Calculated properties

| Formula | Symmetry | observed | Functional | Result |
|---|---|---|---|---|
| cuprite Cu2O | - | volume = 12.97 Å³/atom (diffraction) | r2SCAN+rVV10 | atomic volume 12.6 A^3/atom |
| intermetallic PtAu3Ga2 | Cmc2_1, no. 36 | - | DFT-r2SCAN | logarithmic average phonon frequency ω_log in r2SCAN 6.0 meV; clean-limit London penetration depth (r2SCAN) 49 nm; coherence length ξ of the defect-free superconductor calculated with the r2SCAN functional 684 nm; λ⟨ω²⟩ (r2SCAN) 56 meV² |